## phenacite-type Ge$_{3}$N$_{4}$, initial space group P63/m
HSE06@PBE results
calculated direct band gap: 3.307 eV

## Ta3FeAl2B (Fd-3m)
DFT (PBE) results
unit-cell parameter a: 11.70 angstrom

## Bi$_{3}$GeSbTe$_{7}$ (P3m1, trigonal)
rev-vdW-DF2 results
unit-cell parameter a: 4.367 angstrom
c: 23.90 angstrom
ρ: 7.210 g cm⁻³
avg. NN distance r$_{NN}$: 3.071 angstrom
shortest Bi–X distance (X in the first shell): 3.078 angstrom
maximum first-shell Bi–neighbour separation r$_{max}$: 3.272 angstrom

## As$_{3}$MoTaW (Amm2, orthorhombic)
revTPSS results
density of states within about 0.2 eV of the Fermi energy: 0.511 states/eV per atom

## HfPdSe4 (P2/m), +3% biaxial strain in the (100) plane
rev-vdW-DF2 results
unit-cell parameter a: 5.677 angstrom
lattice constant b: 3.865 angstrom
c: 6.352 angstrom
ρ: 7.159 g cm⁻³
avg. NN distance r$_{NN}$: 2.602 angstrom
shortest Pd–X distance (X in the first shell): 2.565 angstrom

## Ni3In2Sb2 (C2/m), -1.5% biaxial strain in the (001) plane
PET-OMat-S (machine-learned potential) results
V/N: 18.1 A^3/atom

## AsNb (I4$_{1}$md, tetragonal)
DFT (PBEsol) results
lowest zone-center optical phonon frequency (negative if imaginary): 144.5 cm^-1

## NbRh (P4/mmm, tetragonal)
DFT (PBE) results
ΔH$_{f}$: -0.43 eV atom⁻¹

## MnWSb2 (P-3m1)
DFT (PBE) results
V/N: 20.9 A^3/atom

## PtNi2 (Immm), -3% uniaxial strain along [100]
MEAM (force field) results
strain energy: 9.583 meV/atom
uniaxial tensile stress (negative in compression): -8.786 GPa

## MnP-type PdSi (Pnma, orthorhombic)
DFT (PBE) results
ρ: 7.421 g cm⁻³
avg. NN distance r$_{NN}$: 2.456 angstrom
unit-cell parameter a: 5.614 angstrom
lattice constant b: 3.470 angstrom
c: 6.181 angstrom
Pd-site bond length averaged over the 10 nearest neighbours: 2.683 angstrom
expt.: density 7.69 g/cm³, a = 5.65, b = 3.4, c = 6.15 Å (powder, X-ray diffraction, on the paper's own axes)

## Ti4CP2 (P-62m)
SevenNet-l3i5 (machine-learned potential) results
modulus of rigidity (Hill average): 77.83 GPa
Young's modulus E in the Hill approximation: 199.7 GPa
C11: 230.9 GPa
C12: 105.0 GPa
C13: 115.2 GPa
C33: 250.4 GPa

## HfTaTi2Si4 (Pmmm)
rev-vdW-DF2 results
ΔH$_{f}$: -0.43 eV atom⁻¹

## Sr3V2TlO8 (Aem2)
PBE+U results
V/N: 14.0 A^3/atom

## Ge2BiSbTe5 (Cm), +1% biaxial strain in the (010) plane
DFT (PBE) results
remark: doubtful: the gap is so narrow that the bands may be crossed or inverted
calculated direct band gap: 0.347 eV

## TaPbSe2 (P-6m2), at 3 GPa
DFT (PBEsol) results
density of states within about 0.2 eV of the Fermi energy: 0.402 states/eV per atom
Fermi-surface average of v$_{F}$: 4.977 10⁵ m/s
ħω_p (directional average): 4.323 eV
ω$_{p}$ (basal plane): 5.036 eV
ω$_{p}$ ∥ c: 2.311 eV
mean ρ$_{0}$ × λ over crystal directions: 17.92 10⁻¹⁶ Ω m²

## wurtzite MgTe
r2SCAN+SOC results
V/N: 33.8 A^3/atom
expt.: volume 33.00 Å³/atom (diffraction)

## LaYAl2O6 (I-42m), -1.6% uniaxial strain along [100]
PET-OMat-S (machine-learned potential) results
strain energy: 2.448 meV/atom
uniaxial tensile stress (negative in compression): -4.659 GPa

## perovskite LaLuO$_{3}$, +3% uniaxial strain parallel to [001]
DFT (PBEsol) results
maximum first-shell Lu–neighbour separation r$_{max}$: 2.218 angstrom

## TaW$_{3}$ (Ama2, orthorhombic), +1.5% uniaxial strain parallel to [001]
DFT (PBE) results
maximum first-shell W–neighbour separation r$_{max}$: 3.210 angstrom
average transverse strain: -0.527 %

## 51R-CSi (R3m, rhombohedral), (0001) plane strained biaxially by +1.6%
DFT (PBE) results
unit-cell parameter a: 3.144 angstrom
c: 128.7 angstrom
ρ: 3.082 g cm⁻³
avg. NN distance r$_{NN}$: 1.903 angstrom
shortest Si–X distance (X in the first shell): 1.900 angstrom
maximum first-shell Si–neighbour separation r$_{max}$: 1.920 angstrom
expt.: unstrained CSi (51R, R3m): a = 3.073, c = 128.17 Å, density 3.218 g/cm³ (300 K)

## CrP (P$\bar{6}$m2, hexagonal)
DFT (PBEsol) results
density of states within about 0.2 eV of the Fermi energy: 0.552 states/eV per atom
Fermi-surface average of v$_{F}$: 3.846 10⁵ m/s
ΔE relative to Pnma: 48.74 meV/atom

## Ag$_{5}$Cl$_{4}$F (I4/mmm, tetragonal)
PET-MAD-S 1.6 (machine-learned potential) results
C11: 50.65 GPa
C12: 35.41 GPa
C13: 38.99 GPa
C33: 72.80 GPa
C44: -1.78 GPa

## BaClF (P4/nmm, tetragonal)
MS2 results
calculated VBM–CBM gap: 5.80 eV